## V4Ba2Te3O18 (C2/c, #15)
PBE results
remark: it relaxed far from the starting structure
lattice constant a: 20.711 Å
lattice constant b: 5.822 Å
lattice constant c: 14.862 Å
cell angle β: 99.54 degrees

## Pb2KCl5 (P2_1/c, #14), using the r2SCAN-rVV10 relaxed structure
G₀W₀@HSE06 results
remark: it relaxed far from the starting structure
calculated band gap: 5.81 eV
measured: band gap = 4.79 eV (monoclinic)

## Sn4As3 (R-3m, #166)
vdW-DF2 results
formation energy: -0.04 eV/atom

## δ3-MoN
OFR2 results
net magnetic moment: 0.00 μB/atom

## hcp Re (P6_3/mmc, #194)
BEEF-vdW results
bulk modulus: 357 GPa
measured: bulk modulus = 372 GPa (300 K)

## alpha-MnAs
r²SCAN results
formation energy: -0.45 eV/atom
measured: formation enthalpy = -57.7 kJ/mol (NiAs type, 298 K)

## FeCuS2 (I-42d, #122), geometry optimized with r2SCAN
r2SCANh results
calculated least direct gap: 1.47 eV
measured: FeCuS2 (I-42d): smallest direct gap = 0.76 eV (film, spectroscopic ellipsometry)

## Mo3Fe2O8 (P6_3mc, #186)
BEEF-vdW results
spin moment of Fe: 3.41 μB
spin moment of Mo: 0.08 μB
measured: ordered moment = 4.6 μB (for Fe, 4.2 K, neutron powder diffraction)

## C14 Laves phase Fe2Nb
r2SCAN+D3 results
formation energy: -0.02 eV/atom
measured: formation enthalpy = -40.8 kJ/mol (C14 Laves (MgZn2 type), drop solution calorimetry)

## C15 LuFe2 (Fd-3m)
AM05 results
formation energy: -0.13 eV/atom

## CdSb (Pbca, #61)
revPBE results
formation energy: -0.06 eV/atom
measured: formation enthalpy = -14.4 kJ/mol (298 K)

## thiospinel Rh2CuS4
HSE06 results
volume: 16.8 Å³/atom
measured: volume = 16.76 Å³/atom (diffraction)